Computed values

r2SCANh gives BiS2 in C2/m a calculated widest gap near the Fermi level of 1.787 eV and a calculated gap between filled and empty levels of 1.787 eV. When it is measured, the optical gap is 1.1 eV (at an unstated temperature, by UV-Vis-NIR spectroscopy).